Calculated properties

SevenNet-l3i5 (machine-learned potential) run on Be3CdSeTe3 in R3m, No. 160 finished: cell volume per atom = 24.3 Å³ per atom
DFT-PBEsol run on VIr2Zn in P4/mmm, No. 123, (001)-plane biaxial strain: -2% finished: cell volume per atom = 13.4 Å³ per atom
DFT (LDA) run on Al2SSe2 in Cc, -2% biaxial strain in the (010) plane finished: cell volume per atom = 22.2 Å³ per atom
DFT-PBEsol run on Ba3In2O6 in I4/mmm finished: cell volume per atom = 17.1 Å³ per atom; vs experiment: volume 17.33 Å³/atom (diffraction)
DFT (LDA) run on A15 V3Ga, (001)-plane biaxial strain: +3% finished: cell volume per atom = 13.1 Å³ per atom
SevenNet-0 (machine-learned potential) run on GdYO2F2 in C2/m, No. 12 finished: cell volume per atom = 13.8 Å³ per atom
DFT (r2SCAN) run on Zn3TaVO8 in Cmc21, No. 36 finished: cell volume per atom = 11.6 Å³ per atom
DFT (LDA) run on Ru2CuAl in Pmmm finished: cell volume per atom = 12.5 Å³ per atom
MACE-MPA-0 (machine-learned potential) run on LaScNi2Al2 in P-3m1, No. 164 finished: cell volume per atom = 19.2 Å³ per atom
DFT (LDA) run on WC-type WN, (10-10)-plane biaxial strain: -1% finished: cell volume per atom = 9.7 Å³ per atom; vs experiment: unstrained WN (P-6m2): volume 10.23 Å³/atom (diffraction)
PET-OMat-S (machine-learned potential) run on Sc3CuIn2 in P4/mmm, No. 123 finished: cell volume per atom = 20.8 Å³ per atom
DFT (r2SCAN) run on AuSbAs2 in I-42d finished: cell volume per atom = 27.1 Å³ per atom
SevenNet-0 (machine-learned potential) run on Li2Ga2Se3S in C2, No. 5 finished: cell volume per atom = 23.3 Å³ per atom
DFT (LDA) run on CsWBr6 in R-3m, No. 166, (0001)-plane biaxial strain: +1.5% finished: cell volume per atom = 29.5 Å³ per atom
HISS run on Hf3ZrGe4Sb4 in I4mm, No. 107, 2 GPa finished: cell volume per atom = 20.1 Å³ per atom
DFT-PBEsol run on In2Ga3As2Sb3 in R3m, No. 160 finished: cell volume per atom = 28.5 Å³ per atom
DFT (r2SCAN) run on Zr5Co in P4/mmm, No. 123 finished: cell volume per atom = 20.7 Å³ per atom
PET-OMat-S (machine-learned potential) run on InGaO3 II, (11-20)-plane biaxial strain: +1.6% finished: cell volume per atom = 12.2 Å³ per atom; vs experiment: unstrained InGaO3 (P63/mmc): volume 11.42 Å³/atom (diffraction)
LAK run on SnGeSi2O8 in C2/m, No. 12 finished: cell volume per atom = 9.3 Å³ per atom
DFT (r2SCAN) run on RuCuAl in I4mm, No. 107 finished: cell volume per atom = 12.9 Å³ per atom
rMS-RPBEl run on Mg6GaSn in P4/mmm, No. 123 finished: cell volume per atom = 22.0 Å³ per atom
hybrid DFT (HSE06) run on BaSi2 in P6/mmm, No. 191, (11-20)-plane biaxial strain: -3% finished: cell volume per atom = 24.0 Å³ per atom; vs experiment: unstrained BaSi2 (P6/mmm): volume 26.87 Å³/atom (diffraction)
r2SCAN+rVV10 run on ordered Hf0.5Ti0.5S2 in P-3m1, No. 164 finished: cell volume per atom = 20.9 Å³ per atom
MACE-MPA-0 (machine-learned potential) run on Zr2CSb in P63/mmc, No. 194 finished: cell volume per atom = 17.8 Å³ per atom
DFT-PBEsol run on Ti2Ga in P63/mmc, No. 194 finished: cell volume per atom = 15.5 Å³ per atom; vs experiment: volume 16.15 Å³/atom (diffraction)
vdW-DF3-opt2 run on Cu2O in Fd-3m finished: cell volume per atom = 24.8 Å³ per atom; vs experiment: Cu2O (Pn-3m): volume 12.96 Å³/atom (diffraction)
PBEsol+D3 run on InAlPSb in Pmm2, at 6 GPa finished: cell volume per atom = 24.4 Å³ per atom
HSEsol run on ScAu2NiB in P4/mmm, No. 123 finished: cell volume per atom = 14.7 Å³ per atom
r2SCAN+D3(BJ) run on AgGaSe2 in R-3m, No. 166 finished: cell volume per atom = 19.9 Å³ per atom; vs experiment: AgGaSe2 (I-42d): volume 24.42 Å³/atom (diffraction)
DFT-PBEsol run on InSbF6 in C2/m finished: cell volume per atom = 18.4 Å³ per atom
Stillinger-Weber (force field) run on ordered Zn0.5Hg0.5Te in P3m1, No. 156, (11-20)-plane biaxial strain: +1.5% finished: cell volume per atom = 31.4 Å³ per atom
TM run on wurtzite GaN, (10-10)-plane biaxial strain: +2% finished: cell volume per atom = 11.7 Å³ per atom; vs experiment: unstrained GaN (P63mc): volume 11.52 Å³/atom (diffraction)